Simulation summary

- (110)-oriented TaPt$_2$ surface in I4/mmm, No. 139, 11.9 Å film: rev-vdW-DF2 E$_{vac}$ − E$_F$ 5.18 eV
- Ti3MoC4 in R-3m, (11-20) surface, 6.1 Å film: r2SCAN E$_{vac}$ − E$_F$ 3.75 eV
- (100)-oriented MnBiS$_2$Br surface in C2/m, No. 12, 12.5 Å film: PBEsol (remark: not the ground state) E$_{vac}$ − E$_F$ 3.87 eV
- (100)-oriented CaNiAgGe surface in P4/nmm, No. 129, 5.9 Å film: HSE06 E$_{vac}$ − E$_F$ 3.05 eV
- (11$\bar{2}$0)-oriented CoPt$_2$Ni surface in R$\bar{3}$m, No. 166, 4.0 Å film: HSE06 (remark: doubtful) E$_{vac}$ − E$_F$ 4.46 eV
- (001)-oriented FeSi$_2$ surface in P4/mmm, No. 123, 15.3 Å film: r²SCAN+rVV10 E$_{vac}$ − E$_F$ 5.64 eV [experiment: FeSi2 (Cmce): work function 4.7 eV (film, ultraviolet photoelectron spectroscopy)]
- Pt$_2$Zn$_4$AlSi, thin film exposing the (11$\bar{2}$0) face, about 10 Å thick (on the ordered crystal's own axes), with Ni for the outermost Pt: HSE06 E$_{vac}$ − E$_F$ 4.67 eV
- (100)-oriented Ti$_3$Pd$_7$ surface in C2/m, No. 12, 20.6 Å film: r²SCAN+SOC E$_{vac}$ − E$_F$ 3.56 eV
- (111)-oriented Y$_6$Al$_2$O surface in Fm$\bar{3}$m, No. 225, 5.5 Å film: PBEsol E$_{vac}$ − E$_F$ 3.64 eV
- (100)-oriented Ti$_2$NbCN$_2$ surface in I4mm, No. 107, 7.6 Å film: r2SCAN E$_{vac}$ − E$_F$ 3.17 eV
- Li$_2$HOCl in P4mm, No. 99, two-dimensional crystal, 5 layers: LDA (remark: doubtful) E$_{vac}$ − E$_F$ 8.62 eV
- (010)-oriented La$_8$CuSn$_2$ surface in P$\bar{1}$, No. 2, 12.9 Å film: r2SCAN E$_{vac}$ − E$_F$ 3.06 eV
- (11$\bar{2}$0)-oriented PtCu$_2$ surface in P$\bar{3}$m1, No. 164, 8.0 Å film: EV93 E$_{vac}$ − E$_F$ 4.12 eV
- (11$\bar{2}$0)-oriented HfZr$_2$N surface in R$\bar{3}$m, No. 166, 6.4 Å film: r2SCAN E$_{vac}$ − E$_F$ 3.09 eV
- WRu$_3$Al$_2$, thin film exposing the (110) face, about 8 Å thick ({110} on the underlying cubic axes), with Cu for the outermost Al: HISS E$_{vac}$ − E$_F$ 4.87 eV
- (001)-oriented HfAuIn surface in Cmcm, No. 63, 8.4 Å film: PBEsol E$_{vac}$ − E$_F$ 3.94 eV